Computed values

As measured, unstrained SiO2 (P3221) has a volume of 13.03 Å³/atom (diffraction). Within non-SCC DFTB (tight binding), SiO2 (space group No. 46) (+1.5% uniaxial strain along [100]) is found to have a V/N of 16.7 A^3/atom.
spinel ZnIn2O4 (space group Fd-3m) was studied in GGA-PBEsol, where its V/N equals 12.7 A^3/atom.
Within PBE+U, Gd2La2Ni3O10 (space group I4/mmm) is found to have a V/N of 12.0 A^3/atom.
In2Al4P3As3 (space group Cm) was studied in WC, where its V/N equals 23.6 A^3/atom.
Rb4ZrPtBr12 (space group P-3m1) was studied in SevenNet-0 (machine-learned potential), where its V/N equals 37.0 A^3/atom.
Within GGA-PBE, W7Ru (space group No. 115) is found to have a V/N of 16.0 A^3/atom.
Within SevenNet-l3i5 (machine-learned potential), Ru2NiAl3 (space group P-3m1) is found to have a V/N of 13.1 A^3/atom.
Experimentally, ZnS (F-43m) has a volume of 20.51 Å³/atom (diffraction). Within GGA-PBE, sphalerite (ZnS) is found to have a V/N of 20.2 A^3/atom.
Within SevenNet-l3i5 (machine-learned potential), AgAuNi4Sn4 (space group No. 6) is found to have a V/N of 17.4 A^3/atom.
In experiments on unstrained CoZrF6 (Fm-3m), the volume is 15.93 Å³/atom (diffraction). Within r²SCAN, cubic CoZrF6 (space group No. 225) (+2% biaxial strain in the (110) plane) is found to have a V/N of 16.6 A^3/atom.
Within SevenNet-l3i5 (machine-learned potential), TiMoGe2 (space group P-6m2) (+2.4% biaxial strain in the (0001) plane) is found to have a V/N of 16.6 A^3/atom.
Within PET-OMAD-S (machine-learned potential), Mg3Ag13 (space group P4mm) (-2% biaxial strain in the (001) plane) is found to have a V/N of 16.6 A^3/atom.
Experimentally, unstrained MnCO3 (R-3c) has a volume of 10.32 Å³/atom (diffraction). calcite-type MnCO3 (-0.5% biaxial strain in the (10-10) plane) was studied in MACE-MPA-0 (machine-learned potential), where its V/N equals 10.9 A^3/atom.
In2GaAlP4 (space group R3m) was studied in r2SCAN+D3(BJ), where its V/N equals 22.7 A^3/atom.
Experimentally, Hf (P63/mmc) has a volume of 22.35 Å³/atom (diffraction). Within MACE-MPA-0 (machine-learned potential), hcp Hf (space group P63/mmc) is found to have a V/N of 22.4 A^3/atom.
GeGa2Se4 (space group R-3m) was studied in rev-vdW-DF2, where its V/N equals 22.2 A^3/atom.
Within PBE+D3(BJ), Al2NP (space group No. 160) (+0.75% biaxial strain in the (0001) plane) is found to have a V/N of 15.0 A^3/atom.
Sr2TiN2Cl2 (space group No. 139) was studied in SevenNet-0 (machine-learned potential), where its V/N equals 18.5 A^3/atom.
Hf2Ti3O10 (space group No. 12) was studied in GGA-PBEsol, where its V/N equals 9.8 A^3/atom.
Within r²SCAN, Ba4MgZr5O15 (space group No. 65) is found to have a V/N of 14.6 A^3/atom.
Suzuki phase Li6MgF8 (-2% biaxial strain in the (110) plane) was studied in PET-MAD-S 1.6 (machine-learned potential), where its V/N equals 8.7 A^3/atom.
NbSSe (space group No. 156) (+1.6% biaxial strain in the (0001) plane) was studied in GFN1-xTB (tight binding), where its V/N equals 16.6 A^3/atom.
Ga2InP3 (space group No. 156) was studied in PET-OMAD-S (machine-learned potential), where its V/N equals 21.9 A^3/atom.
LaScAl2O6 (space group P4/mmm) was studied in SevenNet-0 (machine-learned potential), where its V/N equals 10.4 A^3/atom.
Within GGA-PBE, WVO4 (space group No. 119) (started as I-4m2) is found to have a V/N of 12.2 A^3/atom.
Experimentally, AuCu (P4/mmm) has a volume of 14.39 Å³/atom (diffraction). tetra-auricupride (AuCu) was studied in EAM (force field), where its V/N equals 14.4 A^3/atom.
CdSnO2 (space group No. 99) was studied in PBE+D3(BJ) (remark: doubtful), where its V/N equals 17.0 A^3/atom.
Sn5SiGe6 (space group P3m1) (-3% biaxial strain in the (11-20) plane) was studied in LDA, where its V/N equals 25.0 A^3/atom.
As measured, In (I4/mmm) has a volume of 26.14 Å³/atom (diffraction). Within GGA-PBEsol, In (space group No. 12) is found to have a V/N of 25.9 A^3/atom.
GdCo5As2P (space group No. 63) was studied in PBE+U, where its V/N equals 13.9 A^3/atom.
Ag2Sb (space group P4/nmm) was studied in GGA-PBEsol, where its V/N equals 20.2 A^3/atom.
Measurements on NbSi2 (P6222) find a volume of 14.60 Å³/atom (diffraction). C11b NbSi2 (space group I4/mmm) was studied in LDA, where its V/N equals 14.2 A^3/atom.